DFT results

Compound & Symmetry & Case & experiment & Functional & Remark & Result \\
\hline
CoPtNi2Al4 & I4mm & - & - & DFT (PBEsol) & - & lattice constant a 4.034 Å; lattice constant c 12.11 Å; density 8.080 g/cm³; mean distance to the nearest neighbour 2.482 Å \\
ordered ZrIrSi$_{0.75}$Ge$_{0.25}$ & No. 6 & ε_[100] = -1.5%, uniaxial & - & r2SCAN meta-GGA & - & lattice constant a 6.481 Å; lattice constant b 3.999 Å; lattice constant c 7.463 Å; density 11.08 g/cm³; mean distance to the nearest neighbour 2.566 Å; shortest distance from Ge to its first shell of neighbours 2.524 Å \\
Cd3 Pb2 Se1 Te4 & No. 107 & - & - & r2SCAN meta-GGA & - & lattice constant a 4.430 Å; lattice constant c 30.56 Å; density 7.426 g/cm³; mean distance to the nearest neighbour 2.959 Å; shortest distance from Te to its first shell of neighbours 2.864 Å; longest distance from Te to its first shell of neighbours 3.252 Å \\
ordered Zr$_{0.75}$Ti$_{0.25}$O$_2$ & No. 65 & - & - & HSE06 hybrid DFT & - & lattice constant a 6.757 Å; lattice constant b 6.778 Å; lattice constant c 6.358 Å; density 5.127 g/cm³; mean distance to the nearest neighbour 2.020 Å \\
zinc-blende ZnSe & - & - & a = 5.668 Å (cubic, 300 K), density = 5.27 g/cm³ (zincblende) & DFT (PBEsol) & - & lattice constant a 5.638 Å; density 5.350 g/cm³; mean distance to the nearest neighbour 2.441 Å \\
Ga2 Hf6 Ir1 & No. 189 & at 8 GPa & - & r2SCAN meta-GGA & - & lattice constant a 7.680 Å; lattice constant c 3.281 Å; density 13.90 g/cm³; mean distance to the nearest neighbour 2.753 Å; mean distance from the Ir site to its 6 nearest neighbours 2.619 Å \\
Sc3GaAl3N7 & R3m & - & - & r2SCAN meta-GGA & - & lattice constant a 3.036 Å; lattice constant c 51.53 Å; density 4.647 g/cm³; mean distance to the nearest neighbour 2.116 Å; shortest distance from Al to its first shell of neighbours 2.081 Å; longest distance from Al to its first shell of neighbours 2.101 Å \\
ordered Ge$_{0.8}$Si$_{0.2}$C & No. 160 & at 8 GPa & - & r2SCAN+rVV10 & - & lattice constant a 2.996 Å; lattice constant c 43.99 Å; density 5.515 g/cm³; mean distance to the nearest neighbour 1.865 Å; shortest distance from Si to its first shell of neighbours 2.394 Å; longest distance from Si to its first shell of neighbours 2.394 Å \\
Y4N2STe2 & C2/m & -0.8% uniaxial strain along [001] & - & HSE06 hybrid DFT & - & lattice constant a 13.80 Å; lattice constant b 4.007 Å; lattice constant c 10.30 Å; density 5.168 g/cm³; mean distance to the nearest neighbour 2.428 Å; shortest distance from Y to its first shell of neighbours 2.129 Å \\
As1 Co3 P2 Sc6 & No. 5 & at 7.5 GPa & - & r2SCAN meta-GGA & - & lattice constant a 8.277 Å; lattice constant b 9.615 Å; lattice constant c 5.132 Å; density 5.116 g/cm³; mean distance to the nearest neighbour 2.484 Å; shortest distance from Sc to its first shell of neighbours 2.592 Å \\
Br6 Cd1 Cr1 K1 & No. 149 & -0.5% (0001) biaxial strain & - & HSE06 hybrid DFT & - & lattice constant a 6.886 Å; lattice constant c 7.347 Å; density 3.759 g/cm³; mean distance to the nearest neighbour 2.641 Å; shortest distance from Br to its first shell of neighbours 2.521 Å; longest distance from Br to its first shell of neighbours 2.777 Å \\
Fe6 Ga2 N1 & No. 123 & - & - & DFT (PBEsol) & - & lattice constant a 3.703 Å; lattice constant c 7.051 Å; density 8.389 g/cm³; mean distance to the nearest neighbour 2.150 Å \\
Ag4 Ga1 Mg5 & No. 123 & - & - & DFT (PBEsol) & doubtful: the k-mesh, or the interpolation on it, may be too coarse & lattice constant a 3.223 Å; lattice constant c 17.26 Å \\
reidite (zirconium silicate) & - & at 4 GPa & ZrSiO4 (I41/a) at ambient pressure: a = 4.738, c = 10.506 Å; ZrSiO4 (scheelite type, I41/a) at ambient pressure: density = 5.19 g/cm³ & HSE06 hybrid DFT & - & lattice constant a 4.711 Å; lattice constant c 10.41 Å; density 5.269 g/cm³; mean distance to the nearest neighbour 1.725 Å; shortest distance from Si to its first shell of neighbours 1.643 Å; longest distance from Si to its first shell of neighbours 1.643 Å \\
Pd2CuSn4 & R-3m & - & - & r2SCAN meta-GGA & - & lattice constant a 4.304 Å; lattice constant c 27.22 Å; density 8.573 g/cm³; mean distance to the nearest neighbour 2.674 Å; shortest distance from Cu to its first shell of neighbours 2.594 Å; longest distance from Cu to its first shell of neighbours 2.779 Å \\
Ag1 Mn2 Se4 Sn1 & No. 121 & - & - & r2SCAN meta-GGA & - & lattice constant a 6.004 Å; lattice constant c 12.05 Å; density 4.988 g/cm³; mean distance to the nearest neighbour 2.568 Å \\
Mo1 Pd9 Ta2 & No. 123 & +3.6% (001) biaxial strain & - & DFT (PBEsol) & - & lattice constant a 4.057 Å; lattice constant c 11.22 Å; density 12.73 g/cm³; mean distance to the nearest neighbour 2.723 Å; shortest distance from Pd to its first shell of neighbours 2.686 Å; longest distance from Pd to its first shell of neighbours 2.870 Å \\
Fe13 Ni1 & No. 38 & +1.5% (100) biaxial strain & - & DFT (PBEsol) & doubtful & lattice constant a 3.855 Å; lattice constant b 2.457 Å; lattice constant c 30.20 Å; density 9.111 g/cm³; mean distance to the nearest neighbour 2.392 Å; shortest distance from Fe to its first shell of neighbours 2.379 Å \\
Pb2 Sn1 Te4 Zn1 & No. 123 & - & - & r2SCAN meta-GGA & - & lattice constant a 4.508 Å; lattice constant c 12.54 Å; density 7.228 g/cm³; mean distance to the nearest neighbour 3.018 Å; shortest distance from Pb to its first shell of neighbours 3.052 Å; longest distance from Pb to its first shell of neighbours 3.216 Å \\
C$_6$H$_8$N$_2$ & No. 14 & at 6 GPa & - & r2SCAN+D3(BJ) & - & lattice constant a 4.950 Å; lattice constant b 4.572 Å; lattice constant c 10.05 Å; density 1.646 g/cm³; mean distance to the nearest neighbour 1.145 Å; shortest distance from N to its first shell of neighbours 1.325 Å \\
Ni2MnGa & I4/mmm & - & a = 3.852, c = 6.58 Å (non-modulated tetragonal martensite); Ni2MnGa (cubic austenite, Fm-3m): density = 8.1 g/cm³ (single crystal, composition close to stoichiometric) & DFT (PBEsol) & - & lattice constant a 3.733 Å; lattice constant c 6.663 Å; density 8.656 g/cm³; mean distance to the nearest neighbour 2.502 Å; shortest distance from Mn to its first shell of neighbours 2.502 Å; longest distance from Mn to its first shell of neighbours 2.640 Å \\
Co1 Ni1 Sb4 V2 & No. 164 & +0.75% (0001) biaxial strain & - & r2SCAN meta-GGA & - & lattice constant a 3.782 Å; lattice constant c 11.84 Å; density 8.000 g/cm³; mean distance to the nearest neighbour 2.593 Å; shortest distance from Ni to its first shell of neighbours 2.573 Å; longest distance from Ni to its first shell of neighbours 2.573 Å \\
ordered In$_{0.5}$Al$_{0.5}$S & No. 140 & - & - & r2SCAN+rVV10 & - & lattice constant a 7.841 Å; lattice constant c 5.812 Å; density 3.827 g/cm³; mean distance to the nearest neighbour 2.416 Å; shortest distance from In to another atom 2.906 Å \\
SnPb2Si13 & P-42m & -2.4% biaxial strain in the (001) plane & - & r2SCAN meta-GGA & - & lattice constant a 5.529 Å; lattice constant c 11.63 Å; density 4.195 g/cm³; mean distance to the nearest neighbour 2.398 Å; shortest distance from Pb to its first shell of neighbours 2.569 Å; longest distance from Pb to its first shell of neighbours 2.578 Å \\
Au5 Co1 In2 & No. 25 & - & - & r2SCAN meta-GGA & - & lattice constant a 4.660 Å; lattice constant b 6.011 Å; lattice constant c 5.056 Å; density 14.93 g/cm³; mean distance to the nearest neighbour 2.855 Å \\
TiFe6Ge4Si2 & P6/mmm & +1.5% uniaxial strain along [1-100] & - & DFT (PBEsol) & doubtful & lattice constant a 4.929 Å; lattice constant c 7.766 Å; density 7.485 g/cm³; mean distance to the nearest neighbour 2.415 Å; shortest distance from Si to its first shell of neighbours 2.350 Å; longest distance from Si to its first shell of neighbours 2.359 Å \\
wurtzite indium antimonide & - & - & InSb (F-43m): density = 5.77 g/cm³ (300 K); InSb (P63mc): a = 4.571, c = 7.522 Å (nanostructure, X-ray diffraction) & r2SCAN meta-GGA & - & lattice constant a 4.624 Å; lattice constant c 7.610 Å; density 5.574 g/cm³; mean distance to the nearest neighbour 2.837 Å; shortest distance from Sb to its first shell of neighbours 2.837 Å; longest distance from Sb to its first shell of neighbours 2.847 Å \\
Ca1 Sb4 & No. 14 & - & - & DFT (PBEsol) & - & lattice constant a 5.831 Å; lattice constant b 6.364 Å; lattice constant c 9.516 Å; density 5.014 g/cm³; mean distance to the nearest neighbour 2.883 Å; β of the conventional cell 98.63 ° \\
Co6 Ta1 Ti5 & No. 65 & - & - & r2SCAN meta-GGA & - & lattice constant a 4.244 Å; lattice constant b 12.73 Å; lattice constant c 6.008 Å; density 7.918 g/cm³; mean distance to the nearest neighbour 2.587 Å \\
ordered In$_{0.5}$Ga$_{0.5}$VO$_4$ & No. 2 & - & - & r2SCAN meta-GGA & - & lattice constant a 4.610 Å; lattice constant b 5.603 Å; lattice constant c 9.746 Å; density 5.486 g/cm³; mean distance to the nearest neighbour 1.820 Å \\
Pt3Cu2 & R-3m & at 20 GPa & - & r2SCAN meta-GGA & - & lattice constant a 2.662 Å; lattice constant c 31.73 Å; density 18.22 g/cm³; mean distance to the nearest neighbour 2.563 Å; shortest distance from Cu to its first shell of neighbours 2.561 Å; longest distance from Cu to its first shell of neighbours 2.662 Å \\
As2 Cr1 Mo1 & No. 26 & at 8 GPa & - & r2SCAN meta-GGA & - & lattice constant a 3.247 Å; lattice constant b 6.177 Å; lattice constant c 5.769 Å; density 8.548 g/cm³; mean distance to the nearest neighbour 2.426 Å; shortest distance from Cr to its first shell of neighbours 2.386 Å \\